{"compound": "Cs₂KIrO₆", "space_group": "Fm3̄m, cubic", "method": "MACE-MPA-0 (machine-learned potential)", "longitudinal sound velocity vl (polycrystalline) [km s⁻¹]": 3.160, "shear sound speed (polycrystalline) [km s⁻¹]": 1.609, "Debye temperature ΘD from the average sound velocity [K]": 200.5}
{"compound": "Co₄AgCu", "space_group": "Amm2, orthorhombic", "method": "DFT-PBEsol", "longitudinal sound velocity vl (polycrystalline) [km s⁻¹]": 5.338, "shear sound speed (polycrystalline) [km s⁻¹]": 2.583, "Debye temperature ΘD from the average sound velocity [K]": 381.1}
{"compound": "FeRhNi₂", "space_group": "P4/mmm, tetragonal", "method": "DFT (r2SCAN)", "longitudinal sound velocity vl (polycrystalline) [km s⁻¹]": 6.041, "shear sound speed (polycrystalline) [km s⁻¹]": 3.230, "Debye temperature ΘD from the average sound velocity [K]": 470.5}
{"compound": "InGa₃Al₂N₆", "space_group": "C222, orthorhombic", "method": "DFT (r2SCAN)", "longitudinal sound velocity vl (polycrystalline) [km s⁻¹]": 7.758, "shear sound speed (polycrystalline) [km s⁻¹]": 4.356, "Debye temperature ΘD from the average sound velocity [K]": 635.6}
{"compound": "Nb₆MnMg", "space_group": "Pm3̄, cubic", "method": "DFT (r2SCAN)", "longitudinal sound velocity vl (polycrystalline) [km s⁻¹]": 5.534, "shear sound speed (polycrystalline) [km s⁻¹]": 2.552, "Debye temperature ΘD from the average sound velocity [K]": 331.9}
{"compound": "YAuPd₄", "space_group": "F4̄3m, cubic", "method": "PET-OMat-S (machine-learned potential)", "longitudinal sound velocity vl (polycrystalline) [km s⁻¹]": 4.205, "shear sound speed (polycrystalline) [km s⁻¹]": 2.101, "Debye temperature ΘD from the average sound velocity [K]": 269.0}
{"compound": "Si₃Bi₄", "space_group": "P4̄3m, cubic", "method": "PET-OMat-S (machine-learned potential)", "longitudinal sound velocity vl (polycrystalline) [km s⁻¹]": 2.914, "shear sound speed (polycrystalline) [km s⁻¹]": 1.550, "Debye temperature ΘD from the average sound velocity [K]": 161.8}
{"compound": "K3SeF", "space_group": "Pm-3m", "method": "PET-OMat-S (machine-learned potential)", "longitudinal sound velocity vl (polycrystalline) [km s⁻¹]": 3.979, "shear sound speed (polycrystalline) [km s⁻¹]": 2.347, "Debye temperature ΘD from the average sound velocity [K]": 255.9}
{"compound": "EuZn", "space_group": "Pnma", "method": "DFT (r2SCAN)", "remark": "doubtful: it relaxed to a cell whose proportions differ from the given one's by over 8%", "longitudinal sound velocity vl (polycrystalline) [km s⁻¹]": 2.740, "shear sound speed (polycrystalline) [km s⁻¹]": 1.382, "Debye temperature ΘD from the average sound velocity [K]": 152.5}
{"compound": "MgTaRuCu", "space_group": "F-43m", "method": "MACE-MPA-0 (machine-learned potential)", "longitudinal sound velocity vl (polycrystalline) [km s⁻¹]": 4.657, "shear sound speed (polycrystalline) [km s⁻¹]": 2.063, "Debye temperature ΘD from the average sound velocity [K]": 279.6}
{"compound": "Ba2RuZnO6", "space_group": "I4/mmm", "system": "on the lattice of Sr2RuZnO6", "method": "DFT-PBEsol", "longitudinal sound velocity vl (polycrystalline) [km s⁻¹]": 6.367, "shear sound speed (polycrystalline) [km s⁻¹]": 3.319, "Debye temperature ΘD from the average sound velocity [K]": 482.2}
{"compound": "Ni", "method": "MACE-MPA-0 (machine-learned potential)", "longitudinal sound velocity vl (polycrystalline) [km s⁻¹]": 6.195, "shear sound speed (polycrystalline) [km s⁻¹]": 3.261, "Debye temperature ΘD from the average sound velocity [K]": 489.3, "measured": "longitudinal speed of sound 6.04 km/s (polycrystal, 295 K), transverse speed of sound 2960 m/s, or 2.96 km/s (from measured elastic properties), Debye temperature 375 K (fcc, mean value)"}
{"compound": "LiRu₃C", "space_group": "Pm3̄m, cubic", "method": "SevenNet-l3i5 (machine-learned potential)", "longitudinal sound velocity vl (polycrystalline) [km s⁻¹]": 6.076, "shear sound speed (polycrystalline) [km s⁻¹]": 2.229, "Debye temperature ΘD from the average sound velocity [K]": 322.3}
{"compound": "CaIn₂O₄", "space_group": "Fd3̄m, cubic", "method": "MACE-MPA-0 (machine-learned potential)", "longitudinal sound velocity vl (polycrystalline) [km s⁻¹]": 5.460, "shear sound speed (polycrystalline) [km s⁻¹]": 2.590, "Debye temperature ΘD from the average sound velocity [K]": 352.6}
{"compound": "AlNb₂Mo", "space_group": "P4/mmm, tetragonal", "method": "DFT (r2SCAN)", "longitudinal sound velocity vl (polycrystalline) [km s⁻¹]": 6.054, "shear sound speed (polycrystalline) [km s⁻¹]": 3.091, "Debye temperature ΘD from the average sound velocity [K]": 402.4}
{"compound": "Cu3Au-type VIr₃", "system": "pressure: 2 GPa", "method": "PET-OMAD-S (machine-learned potential)", "longitudinal sound velocity vl (polycrystalline) [km s⁻¹]": 5.673, "shear sound speed (polycrystalline) [km s⁻¹]": 3.365, "Debye temperature ΘD from the average sound velocity [K]": 465.1}
{"compound": "Mn₂AlZn", "space_group": "P4/mmm, tetragonal", "method": "DFT-PBEsol", "longitudinal sound velocity vl (polycrystalline) [km s⁻¹]": 6.057, "shear sound speed (polycrystalline) [km s⁻¹]": 3.472, "Debye temperature ΘD from the average sound velocity [K]": 491.8}
{"compound": "CoF₃", "space_group": "Pm3̄m, cubic", "method": "DFT (r2SCAN)", "remark": "doubtful", "longitudinal sound velocity vl (polycrystalline) [km s⁻¹]": 7.125, "shear sound speed (polycrystalline) [km s⁻¹]": 3.593, "Debye temperature ΘD from the average sound velocity [K]": 501.8}
{"compound": "Gd3Cd7", "space_group": "Cmmm", "method": "DFT (r2SCAN)", "longitudinal sound velocity vl (polycrystalline) [km s⁻¹]": 3.092, "shear sound speed (polycrystalline) [km s⁻¹]": 1.479, "Debye temperature ΘD from the average sound velocity [K]": 171.8}
{"compound": "LiTiRhPb", "space_group": "F4̄3m, cubic", "method": "PET-OMat-S (machine-learned potential)", "longitudinal sound velocity vl (polycrystalline) [km s⁻¹]": 4.312, "shear sound speed (polycrystalline) [km s⁻¹]": 2.097, "Debye temperature ΘD from the average sound velocity [K]": 276.2}
{"compound": "WMn₂AlB₄", "space_group": "Pmmm, orthorhombic", "system": "keeping the CrMn₂AlB₄ lattice", "method": "DFT-PBEsol", "longitudinal sound velocity vl (polycrystalline) [km s⁻¹]": 8.109, "shear sound speed (polycrystalline) [km s⁻¹]": 4.549, "Debye temperature ΘD from the average sound velocity [K]": 745.2}
{"compound": "Ba4Pd", "space_group": "Pm-3m", "method": "MACE-MPA-0 (machine-learned potential)", "longitudinal sound velocity vl (polycrystalline) [km s⁻¹]": 2.461, "shear sound speed (polycrystalline) [km s⁻¹]": 1.308, "Debye temperature ΘD from the average sound velocity [K]": 115.1}
{"compound": "MnRu₄Pb₃", "space_group": "I4/mmm, tetragonal", "method": "DFT (r2SCAN)", "longitudinal sound velocity vl (polycrystalline) [km s⁻¹]": 4.200, "shear sound speed (polycrystalline) [km s⁻¹]": 1.974, "Debye temperature ΘD from the average sound velocity [K]": 257.3}
{"compound": "Be₄OsGe", "space_group": "F4̄3m, cubic", "method": "MACE-MPA-0 (machine-learned potential)", "longitudinal sound velocity vl (polycrystalline) [km s⁻¹]": 7.211, "shear sound speed (polycrystalline) [km s⁻¹]": 3.536, "Debye temperature ΘD from the average sound velocity [K]": 556.8}